Crystal & Symmetry & Method & Result & expt. \\
\hline
CsSbO2 & C2/c & HSE06 & calculated smallest valence-to-conduction band separation at the same k-point 3.41 eV; ρ 4.80 g/cm^3; formation energy ΔE$_{cp}$ relative to the most competing phases -55 meV/atom & - \\
Cu2Se & P43212 & r²SCAN+rVV10 & calculated smallest valence-to-conduction band separation at the same k-point 0.99 eV & Cu2Se (fluorite, Fm-3m): band gap = 1.2 eV (300 K, direct, uncertain) \\
trigonal GeBrCl & #156 & HSE06 & calculated smallest valence-to-conduction band separation at the same k-point 3.30 eV & - \\
monoclinic NaBO$_{2}$ & #14 & HSE06 & calculated smallest valence-to-conduction band separation at the same k-point 6.05 eV & - \\
rhombohedral CaB$_{8}$O$_{6}$ & #166 & r2SCAN & calculated smallest valence-to-conduction band separation at the same k-point 2.60 eV & - \\
orthorhombic AgLiO$_{2}$ & #62 & r2SCAN & calculated smallest valence-to-conduction band separation at the same k-point 1.39 eV & - \\
tetragonal Ba$_{3}$SiO$_{5}$ & #140 & HSE06 & calculated smallest valence-to-conduction band separation at the same k-point 5.00 eV & - \\
K2SrBe2H8 & R-3m & HSE06 & calculated smallest valence-to-conduction band separation at the same k-point 5.76 eV & - \\
orthorhombic WCuLiSe$_{4}$ & #23 & HSE06 & calculated smallest valence-to-conduction band separation at the same k-point 2.18 eV & - \\
elpasolite LaNaCs$_{2}$Br$_{6}$ & - & HSE06 & calculated smallest valence-to-conduction band separation at the same k-point 5.51 eV & - \\
tetragonal GaAgGeSe$_{4}$ & #82 & r2SCAN & calculated smallest valence-to-conduction band separation at the same k-point 1.77 eV & Ag0.5Ga0.5Ge0.5Se2 (alloy, I-42d): band gap = 1.86 eV \\
tetragonal PtBaCl$_{5}$ & #115 & HSE06 & calculated smallest valence-to-conduction band separation at the same k-point 0.57 eV & - \\
cubic ordered Cd$_{0.75}$Zn$_{0.25}$Se & #215 & HSE06 & calculated smallest valence-to-conduction band separation at the same k-point 1.70 eV & - \\
KBF4 & Cmcm & HSE06 & calculated smallest valence-to-conduction band separation at the same k-point 10.38 eV & - \\
rhombohedral CdPbSe$_{2}$ & #166 & r²SCAN+rVV10 & calculated smallest valence-to-conduction band separation at the same k-point 1.11 eV & - \\
NaSb3O4I2 & P1 & HSE06 & calculated smallest valence-to-conduction band separation at the same k-point 3.39 eV & - \\